crystal & space group & system & method & remark & maximum zone-center phonon frequency (no LO-TO splitting) [cm⁻¹] & expt. \\
\hline
Al$_2$S$_2$Te & I4$_1$md, tetragonal & - & r2SCAN & without LO-TO splitting & 479 & - \\
MnOsAl & P4/nmm, tetragonal & +2% axial strain in the [100] direction & HSE06 & without LO-TO splitting & 399 & - \\
Sr$_4$Al$_6$O$_{12}$Te sodalite & - & - & PBEsol & without LO-TO splitting & 924 & - \\
Y$_3$AlN$_4$ & R3m, rhombohedral & - & PBEsol & without LO-TO splitting & 732 & - \\
HfRe & Pm-3m, cubic & - & SevenNet-0 (machine-learned potential) & without LO-TO splitting & 108 & - \\
MnNi7 & Fm-3m & -2.25% biaxial strain in the (001) plane & HSE06 & doubtful: the cells may be in different spin or electronic states, so their differences needn't come from the stated change; without LO-TO splitting & 318 & - \\
K$_4$HCl$_2$Br & P2/m, monoclinic & - & PET-OMAD-S+D3(BJ) (machine-learned potential) & without LO-TO splitting & 485 & - \\
TaVNbRu & P4mm, tetragonal & - & MACE-MPA-0 (machine-learned potential) & without LO-TO splitting & 266 & - \\
YInS2 & R-3m & - & r2SCAN & without LO-TO splitting & 266 & - \\
Cd$_3$Zn$_2$S$_4$Se & R3m, rhombohedral & - & PBEsol & without LO-TO splitting & 330 & - \\
FeCo$_4$Al$_3$ & P4/mmm, tetragonal & lattice parameters set to FeCo$_4$Ga$_3$ values & MACE-MPA-0 (machine-learned potential) & without LO-TO splitting & 345 & - \\
Nb$_3$Cr & Immm, orthorhombic & - & MACE-MPA-0 (machine-learned potential) & without LO-TO splitting & 214 & - \\
LaCoAl5 & P4/mmm & at 6 GPa & optB88-vdW & without LO-TO splitting & 391 & - \\
H$_4$GeNCl$_3$ & R3, rhombohedral & - & LDA & without LO-TO splitting & 3248 & - \\
BaMnPF & P4/nmm, tetragonal & - & PBEsol & without LO-TO splitting & 374 & - \\
SrNiAuGa & R3m, rhombohedral & - & r2SCAN & without LO-TO splitting & 211 & - \\
LuAl & Pm-3m, cubic & - & GAM & without LO-TO splitting & 280 & - \\
Sc$_2$S$_2$Te & Immm, orthorhombic & - & r2SCAN & without LO-TO splitting & 330 & - \\
PdSi & P4/nmm & - & LDA & without LO-TO splitting & 364 & - \\
Ta$_2$Ti$_3$Mn & R-3m, rhombohedral & - & MACE-MPA-0 (machine-learned potential) & without LO-TO splitting & 276 & - \\
TiMoGeC3 & P3m1 & +1.6% biaxial strain in the (0001) plane, other dimensions held & PBEsol & without LO-TO splitting & 738 & - \\
Sr$_2$AsCl & R-3m, rhombohedral & - & vdW-DF2 & without LO-TO splitting & 160 & - \\
Pt2CuAl2 & P3m1 & - & HSE06 & without LO-TO splitting & 351 & - \\
BaSi2 & P4332 & -1.2% biaxial strain in the (001) plane & r2SCAN & without LO-TO splitting & 363 & BaSi2 (orthorhombic, Pnma): highest zone-centre phonon = 486 cm⁻¹ (film, Raman microscopy) \\